First-principles data

Compound  Symmetry  System  Functional  Remark  Result  observed
grattarolaite (Fe$_{3}$PO$_{7}$)  -  -  PBE  not the ground state  lattice parameter a 8.182 Å; c-axis length 7.009 Å; crystal density 3.807 g cm⁻³; average nearest-neighbor distance ⟨d$_{NN}$⟩ 1.764 Å; minimum first-shell distance around P 1.549 Å; largest P–ligand distance in the first coordination shell 1.590 Å  a = 8.006, c = 6.863 Å (diffraction), density 4.06 g/cm³ (single crystal, 298 K, X-ray diffraction)
RuCoNi$_{2}$Al$_{4}$  R$\bar{3}$m  +1.6% (0001) biaxial strain  PBE  -  lattice parameter a 4.187 Å; c-axis length 20.09 Å; crystal density 6.292 g cm⁻³; average nearest-neighbor distance ⟨d$_{NN}$⟩ 2.484 Å; minimum first-shell distance around Ru 2.551 Å; largest Ru–ligand distance in the first coordination shell 2.570 Å  -